Simulation summary

KCu2Te2 (space group I4/mmm) | r2SCAN | crystallographic density Dx: 5.42 g/cm3 | energy of cohesion: 3.14 eV/atom | density of states at the Fermi level: 0.34 per eV per atom
orthorhombic Gd2O3 (space group Pnma) | PBE | magnetic moment per atom: 0.00 μB/atom
monoclinic FeTiO3 (space group Cc) | r²SCAN+U | crystallographic density Dx: 4.70 g/cm3 | energy relative to competing phases: 65 meV atom⁻¹ [lab value: FeTiO3 (ilmenite, R-3): density = 4.7 g/cm³ (specific gravity)]
monoclinic double perovskite Sr2LuTaO6 | r2SCAN | volume: 13.8 Å3/atom
rhombohedral Ca2Au3In (space group R-3m) | r2SCAN | enthalpy of formation: -0.65 eV/atom
monoclinic Li2BeF4 (space group Cm) | r2SCAN | volume: 8.9 Å3/atom [lab value: Li2BeF4 (R-3): volume = 10.82 Å³/atom (diffraction)]
orthorhombic LiV2Br6 (space group Fdd2) | r²SCAN+U | magnetic moment per atom: 0.56 μB/atom
monoclinic KPd3O6 (space group C2/m) | HSE06+D3 | magnetic moment per atom: 0.00 μB/atom
PaTaO5 (space group C2/c) | HSE06 | calculated bandgap energy: 4.42 eV
Ti2Co3AlSn (space group R3m) | PBE | volume: 14.4 Å3/atom
monoclinic La2ScAlO6 (space group C2/m) | r2SCAN | volume: 12.1 Å3/atom
monoclinic SrCoF4 (space group C2/c), double counting: following, kelvin: 600 | PBEsol+DMFT at 600 K, paramagnetic | largest long-time local moment (z component, paramagnetic DMFT): 2.9 μB | largest unscreened (instantaneous) local moment along one axis within DMFT: 2.95 μB